1. B3N2P (No. 119), -0.8% uniaxial deformation along [110]: r2SCAN meta-GGA a 2.776 Å, unit cell dimension c 11.88 Å, calculated density 3.316 g/cm^3, mean distance to the closest neighbouring atom 1.673 Å, shortest B nearest-neighbour distance 1.633 Å, distance from B to its farthest first-shell neighbor 1.639 Å
2. indium antimonide (InSb) (No. 63), (010) in-plane biaxial strain of +3.6%: r2SCAN meta-GGA (remark: doubtful: the k-mesh, or the interpolation on it, may be too coarse) shortest Sb nearest-neighbour distance 2.869 Å
3. cubic perovskite rubidium magnesium chloride, (110) in-plane biaxial strain of +0.5%: PBEsol+D3 energy relative to the unstrained structure 0.088 meV atom⁻¹, average in-plane stress (tensile positive) 0.386 GPa
4. SrCaBi4O8 (No. 8), (100) in-plane biaxial strain of -1.2%: r2SCAN+D3(BJ) (remark: without LO-TO splitting) highest optical phonon frequency at Γ 680 1/cm
5. Ba2HgSOBr2 (No. 8): HSE06 hybrid DFT ΔH_f -1.91 eV per atom
6. Mg2HfS3O (No. 8): TM volume per atom 20.1 Å^3/atom
7. Cu2ZnI4 (No. 121), +2% uniaxial deformation along [100]: evGW@r2SCAN calculated VBM–CBM gap 3.48 eV; vs expt.: Cu2ZnI4 (I-42m): band gap = 3.1 eV (film, optical absorption)
8. HfPt3S8 (No. 164), (0001) in-plane biaxial strain of -3%: r2SCAN+D3(BJ) energy relative to the unstrained structure 24.36 meV atom⁻¹, average in-plane stress (tensile positive) -6.731 GPa
9. SnGe5N8 (No. 216), (001) in-plane biaxial strain of +1.6%: DFT-LDA energy relative to the unstrained structure 5.609 meV atom⁻¹, average in-plane stress (tensile positive) 5.419 GPa
10. YCuMnGe2 (No. 119): DFT (PBEsol) volume per atom 16.6 Å^3/atom
11. Zr2InAl (No. 123): SG4 density of states within about 0.2 eV of the Fermi energy 0.724 states/eV per atom, ⟨v_F⟩ 4.000 10⁵ m/s
12. La2CuPS5 (Ima2): PET-OMat-S (machine-learned potential) ΔH_f -1.29 eV per atom
13. K2AuCuS2 (No. 12): r2SCAN meta-GGA static k value 8.9
14. MoCu4Al3 (P4/mmm), on the lattice of MoRu4Al3: DFT (PBEsol) lowest zone-center optical phonon frequency (negative if imaginary) -50.68 1/cm
15. Rb2LiSb (No. 63): DFT (PBEsol) ΔH_f -0.46 eV per atom
16. magnesium aluminate spinel, -4.5% uniaxial deformation along [111]: rigid-ion Morse (force field) volume per atom 9.2 Å^3/atom; vs expt.: unstrained MgAl2O4 (Fd-3m): volume = 9.45 Å³/atom (diffraction)
17. LiSi2P3 (No. 44): SCAN+rVV10 volume per atom 18.7 Å^3/atom
18. H6O2ICl (No. 160), (0001) in-plane biaxial strain of -1%: rVV10 energy relative to the unstrained structure 0.244 meV atom⁻¹, average in-plane stress (tensile positive) -0.280 GPa
19. PtRh2 (No. 164): DFT (PBEsol) ρλ perpendicular to the c-axis 3.450 10⁻¹⁶ Ω m², ρλ along the c-axis 4.161 10⁻¹⁶ Ω m²
20. ZrCo2As2 (No. 139), using the ZrCo2P2 cell parameters: PBEsol+SOC density of states within about 0.2 eV of the Fermi energy 0.509 states/eV per atom, maximum spin magnetic moment on a single atom 0.481 μB, largest magnitude of the atomic orbital moment μ_L 0.024 μB
21. trigonal barium disilicide: PET-MAD-S 1.6 (machine-learned potential) lowest zone-center optical phonon frequency (negative if imaginary) 135.1 1/cm
22. Zr2MoAu (Fm-3m): r2SCAN meta-GGA (remark: without LO-TO splitting) highest optical phonon frequency at Γ 189 1/cm
23. Cu2In4SbPSe4 (No. 21): BEEF-vdW volume per atom 28.0 Å^3/atom
24. Y2AgSn (No. 225): rev-vdW-DF2 volume per atom 25.2 Å^3/atom
25. WFe3Si2 (P4/mmm): HSE03 calculated VBM–CBM gap 0.00 eV
26. La2Pt2Al (No. 71): HISS volume per atom 23.1 Å^3/atom
27. Sc2YAl2N5 (No. 160), (0001) in-plane biaxial strain of +1.5%: r2SCAN meta-GGA energy relative to the unstrained structure 7.488 meV atom⁻¹, average in-plane stress (tensile positive) 7.238 GPa
28. IrCu2Al3 (P-3m1): rev-vdW-DF2 ΔH_f -0.47 eV per atom
29. BiGaF6 (No. 148), (11-20) in-plane biaxial strain of -1%: HSE06 hybrid DFT lowest zone-center optical phonon frequency (negative if imaginary) 81.89 1/cm
30. P2Te2O7 (C2/m): HSE06 hybrid DFT electron effective mass m* 0.90 m_0
31. ZrPd3Si2 (No. 191): PET-OMat-S (machine-learned potential) (remark: without LO-TO splitting) highest optical phonon frequency at Γ 376 1/cm
32. In4NP2As (No. 38): r2SCAN meta-GGA (remark: without LO-TO splitting) highest optical phonon frequency at Γ 446 1/cm